Computed values

DFT-r2SCAN run on Ca3Pb (space group Pm-3m), -0.8% uniaxial strain along [001] (remark: doubtful) finished: density of states N(E) averaged over approximately EF ± 0.2 eV = 0.140 states/eV per atom
DFT-PBE run on In5AlN3As3 (space group Cm), +0.75% uniaxial strain along [010] finished: density of states N(E) averaged over approximately EF ± 0.4 eV = 0.064 states/eV per atom, strain energy = 0.263 meV atom⁻¹, tension-positive uniaxial stress = 0.652 GPa
WC run on omega-phase Ti finished: density of states N(E) averaged over approximately EF ± 0.2 eV = 0.993 states/eV per atom, average vF = 2.221 10⁵ m/s
LAK run on PtCoAl2 (space group P4/mmm) (remark: doubtful: it includes the strain energy of another functional's geometry) finished: E_f = -0.7 eV/atom
DFT-PBEsol run on Cd4S2SeTe (space group P3m1) finished: V/N = 28 A^3/atom
DFT-PBEsol run on NiAgCu2 (space group P21/m), -1% biaxial strain in the (010) plane finished: density of states N(E) averaged over approximately EF ± 0.2 eV = 0.497 states/eV per atom, strain energy = 1.873 meV atom⁻¹, average in-plane stress (σxx + σyy)/2 (tensile > 0) = -2.402 GPa
mBJ run on HfZrN2O (space group Cm), +1.5% biaxial strain in the (010) plane finished: electron effective mass m* = 2.27 m0
rev-vdW-DF2 run on W3VS6Se2 (space group Imm2) finished: V/N = 19 A^3/atom
WC run on Pd3In5Al (space group P3m1) finished: density of states N(E) averaged over approximately EF ± 0.2 eV = 0.362 states/eV per atom
DFT-PBEsol run on Rh2CoPtAl4 (space group P4/mmm) finished: V/N = 13 A^3/atom
PET-OMAD-S+D3(BJ) (machine-learned potential) run on Al3SbAs2 (space group P3m1) finished: K0 = 64 GPa
DFT (LDA) run on CuScO2 (space group R3m), at 1.5 GPa (remark: doubtful: the gap is so narrow that the bands may be crossed or inverted) finished: calculated smallest valence-to-conduction band gap at the same k-point = 0.018 eV [experiment: CuScO2 (3-layer polytype, R-3m) at ambient pressure: optical gap = 3.88 eV (powder, UV-vis absorption spectra)]